Computed values

At the DFT-PBEsol level, Y$_{12}$TlSn$_{3}$ (P4/mmm, no. 123) shows a cell volume per atom of 26.9 Å^3/atom.
According to DFT-PBEsol, LaMnSiN (P4/nmm) (spins alternating (001) planes) has a cell volume per atom of 15.2 Å^3/atom.
At the DFT (r2SCAN) level, Fe6C3N2 (R-3m) (remark: doubtful: a missing or small moment may come from starting with too little spin, or none) shows a cell volume per atom of 9.0 Å^3/atom.
In experiments on unstrained C4H4GaI3N2 (P-1), the volume is 19.56 Å³/atom (123 K, diffraction). According to r2SCAN+D3(BJ), C$_{4}$H$_{4}$GaI$_{3}$N$_{2}$ (P-1, no. 2) ((001) biaxial strain, ε = +0.8%) has a cell volume per atom of 19.7 Å^3/atom.
Measurements on Pb (Fm-3m) find a volume of 30.32 Å³/atom (diffraction). According to rVV10, Pb (I4/mmm) has a cell volume per atom of 32.4 Å^3/atom.
At the DFT-PBEsol level, Mg$_{2}$Sc$_{6}$O (Fm-3m, no. 225) shows a cell volume per atom of 20.2 Å^3/atom.
According to PET-OMAD-S (machine-learned potential), Pd$_{3}$Au$_{2}$Ga$_{2}$ (C2/m, no. 12) has a cell volume per atom of 15.6 Å^3/atom.
According to MACE-MPA-0 (machine-learned potential), AsTe (Fm-3m, no. 225) (under uniaxial strain of -1% in the [001] direction) has a cell volume per atom of 25.6 Å^3/atom.
According to DFT-PBEsol, CdZn$_{2}$Te$_{3}$ (P3m1, no. 156) has a cell volume per atom of 30.0 Å^3/atom.
According to CHGNet 0.3.0 (machine-learned potential), Ba$_{5}$Bi$_{4}$ (Cmce, no. 64) (under an applied pressure of 2 GPa) has a cell volume per atom of 41.3 Å^3/atom.
According to PET-OMat-S (machine-learned potential), Mo2Rh3Co3 (Amm2) has a cell volume per atom of 13.0 Å^3/atom.
At the PET-OMat-S (machine-learned potential) level, PbSn$_{4}$S$_{5}$ (R-3m, no. 166) (under uniaxial strain of +1.2% in the [0001] direction) shows a cell volume per atom of 25.5 Å^3/atom.
According to SOGGA, Mg2HfTiIr2Zn2 (P-4m2) has a cell volume per atom of 15.5 Å^3/atom.
At the PET-OMAD-S (machine-learned potential) level, YNiAl$_{3}$ (Pnma, no. 62) shows a cell volume per atom of 17.1 Å^3/atom.
In the lab, unstrained Ba3SnO (Pm-3m) shows a volume of 32.34 Å³/atom (diffraction). According to MACE-MPA-0 (machine-learned potential), antiperovskite Ba$_{3}$SnO (Pm-3m, no. 221) (under uniaxial strain of +1.5% in the [001] direction) has a cell volume per atom of 33.4 Å^3/atom.
When unstrained C14H8Se2 (P21/c) is measured, the volume is 12.07 Å³/atom (298 K, diffraction). At the HSE06+D3(BJ) level, C$_{14}$H$_{8}$Se$_{2}$ (P2$_{1}$/c, no. 14) ((100) biaxial strain, ε = -1%) shows a cell volume per atom of 11.2 Å^3/atom.
According to DFT (LDA), MgZn$_{5}$S$_{4}$Te$_{2}$ (R3, no. 146) has a cell volume per atom of 21.7 Å^3/atom.
At the MACE-MPA-0 (machine-learned potential) level, NbW$_{3}$Mo (Fmm2, no. 42) (under uniaxial strain of +2% in the [010] direction) shows a cell volume per atom of 16.5 Å^3/atom.
According to PET-OMAD-S (machine-learned potential), CdHgSSe (Ima2, no. 46) ((001) biaxial strain, ε = +1%) has a cell volume per atom of 26.8 Å^3/atom.
In experiments on unstrained Ca3GeO (Pm-3m), the volume is 21.14 Å³/atom (diffraction). According to hybrid DFT (HSE06), Ca3GeO (Imma) (+1% uniaxial strain along [100]) has a cell volume per atom of 21.2 Å^3/atom.
At the DFT (r2SCAN) level, Sc$_{7}$BiO$_{4}$Se$_{8}$ (I4mm, no. 107) shows a cell volume per atom of 19.8 Å^3/atom.
In the lab, C5H11NO2 (P21/c) at ambient pressure shows a volume of 8.79 Å³/atom (100 K, diffraction). At the HSE06+D3(BJ) level, C$_{5}$H$_{11}$NO$_{2}$ (P2$_{1}$/c, no. 14) (under an applied pressure of 2 GPa) shows a cell volume per atom of 7.4 Å^3/atom.
According to DFT-PBEsol, Cs2PbClI3 (Immm) has a cell volume per atom of 47.7 Å^3/atom.
At the SevenNet-l3i5 (machine-learned potential) level, LaFe$_{4}$Al$_{8}$ (I4/mmm, no. 139) ((001) biaxial strain, ε = -1.5%) shows a cell volume per atom of 14.9 Å^3/atom.